Calculated properties

Q: What does PBE+U give for MnSbO$_3$F (space group P2$_1$/c, no. 14)?
A: The volume per atom is 13.1 A^3/atom.

Q: What does PET-MAD-S 1.6 (machine-learned potential) give for Ti$_3$ZrSi$_8$ (space group Amm2, no. 38) (-0.8% uniaxial strain along [010])?
A: The volume per atom is 14.8 A^3/atom.

Q: What does EAM (force field) give for Ni$_3$Co$_3$Cu$_2$ (space group P-4m2, no. 115)?
A: The volume per atom is 11.2 A^3/atom.

Q: What does PET-MAD-S 1.6 (machine-learned potential) give for RbGeBr$_2$I (space group P4/mmm, no. 123) (at 4 GPa)?
A: The volume per atom is 31.5 A^3/atom.

Task: estimate the rev-vdW-DF2 result for 3R graphite (C) (started as C2/m).
Answer: volume per atom 8.7 A^3/atom
As measured, it has a volume of 8.74 Å³/atom (diffraction).

Task: estimate the optB86b-vdW result for InLi (space group Fd-3m, no. 227).
Answer: volume per atom 20.1 A^3/atom
Experimentally, it has a volume of 19.53 Å³/atom (diffraction).

Q: What does DFT (PBE) give for Fe$_2$CaS$_4$ (space group I4$_1$/amd, no. 141) (at 6 GPa)?
A: The volume per atom is 16.4 A^3/atom.

Q: What does CHGNet 0.3.0 (machine-learned potential) give for cubic perovskite TiPbO$_3$?
A: The volume per atom is 12.6 A^3/atom.
In experiments on TiPbO3 (P4mm), the volume is 12.68 Å³/atom (298 K, diffraction).

Q: What does MACE-MPA-0+D3(BJ) (machine-learned potential) give for Al$_4$GaInN$_6$ (space group P3m1, no. 156) (+2.4% biaxial strain in the (11-20) plane)?
A: The volume per atom is 11.8 A^3/atom.

Task: estimate the DFT (r2SCAN) result for NiSi2 (space group Fm-3m).
Answer: volume per atom 13.0 A^3/atom
Experiment gives it a volume of 13.17 Å³/atom (diffraction).

Task: estimate the DFT (PBE) result for Co$_3$Fe$_4$Mn (space group Cmm2, no. 35) (+0.75% biaxial strain in the (001) plane).
Answer: volume per atom 11.5 A^3/atom

Q: What does SevenNet-l3i5 (machine-learned potential) give for Ge2SiN4 (space group P21/m) (-1.5% biaxial strain in the (001) plane)?
A: The volume per atom is 11.7 A^3/atom.

Task: estimate the EAM (force field) result for Fe$_2$Pt (space group P-3m1, no. 164).
Answer: volume per atom 12.3 A^3/atom

Task: estimate the DFT (PBE) result for NbAl$_2$LaO$_7$ (space group Cmcm, no. 63).
Answer: volume per atom 12.2 A^3/atom

Q: What does GFN1-xTB (tight binding) give for VN (space group P6$_3$/mmc, no. 194) (-1% biaxial strain in the (0001) plane)?
A: The volume per atom is 7.6 A^3/atom.
Measurements on unstrained VN (Fm-3m) find a volume of 8.77 Å³/atom (diffraction).

Q: What does PET-MAD-S 1.6 (machine-learned potential) give for Cu$_3$PAs (space group Cmme, no. 67)?
A: The volume per atom is 16.2 A^3/atom.

Q: What does PET-MAD-S 1.6 (machine-learned potential) give for TiHfSrBaO$_6$ (space group Cm, no. 8)?
A: The volume per atom is 13.2 A^3/atom.

Task: estimate the r2SCAN+D3(BJ) result for Ga3AlN4 (space group Pm).
Answer: volume per atom 11.0 A^3/atom

Q: What does SevenNet-l3i5 (machine-learned potential) give for LiCuO (space group Cmme)?
A: The volume per atom is 12.7 A^3/atom.
Experiment gives LiCuO (I4/mmm) a volume of 11.50 Å³/atom (diffraction).

Task: estimate the PET-OMat-S+D3(BJ) (machine-learned potential) result for MgZnO2 (space group R-3m) (-0.75% uniaxial strain along [0001]).
Answer: volume per atom 9.6 A^3/atom

Task: estimate the DFT (LDA) result for AlSc$_3$N$_4$ (space group P-6m2, no. 187).
Answer: volume per atom 12.1 A^3/atom

Task: estimate the DFT (LDA) result for CdO (space group F-43m) (-0.75% biaxial strain in the (001) plane).
Answer: volume per atom 15.8 A^3/atom
Experimentally, unstrained CdO (Fm-3m) has a volume of 12.95 Å³/atom (diffraction).

Task: estimate the SevenNet-l3i5 (machine-learned potential) result for PdPtSi (space group Pm, no. 6) (+0.75% biaxial strain in the (001) plane).
Answer: volume per atom 14.7 A^3/atom

Task: estimate the SevenNet-0 (machine-learned potential) result for Ge$_3$Si$_5$ (space group Pmm2, no. 25) (+3% biaxial strain in the (001) plane).
Answer: volume per atom 22.2 A^3/atom

Task: estimate the PW91 result for Sc$_2$BiF$_9$ (space group Cmmm, no. 65).
Answer: volume per atom 19.0 A^3/atom

Q: What does MACE-MPA-0 (machine-learned potential) give for NiSi (space group Pmmn, no. 59) (at 8 GPa) (remark: doubtful: it relaxed to a cell whose proportions differ from the given one's by over 8%)?
A: The volume per atom is 11.1 A^3/atom.
Measurements on NiSi (Pnma) at ambient pressure find a volume of 12.15 Å³/atom (diffraction).

Q: What does PET-OMat-S (machine-learned potential) give for BiPbSbTe$_4$ (space group I-4m2, no. 119) (at 3 GPa)?
A: The volume per atom is 34.0 A^3/atom.

Task: estimate the DFT (PBEsol) result for Zn$_4$Te$_2$SSe (space group Amm2, no. 38) (at 6 GPa).
Answer: volume per atom 22.3 A^3/atom

Task: estimate the DFT (PBE) result for AlN (space group P63/mmc) (started as NiAs type).
Answer: volume per atom 8.6 A^3/atom
In experiments on AlN (P63mc), the volume is 10.43 Å³/atom (diffraction).

Task: estimate the DFT (PBEsol) result for TaNb3As2P2 (space group Pmm2).
Answer: volume per atom 16.3 A^3/atom

Q: What does PET-OMat-S (machine-learned potential) give for SnHfO$_4$ (space group Cmmm, no. 65) (at 7.5 GPa)?
A: The volume per atom is 12.2 A^3/atom.

Task: estimate the AM05 result for BaCd2S3 (space group Cmmm).
Answer: volume per atom 27.2 A^3/atom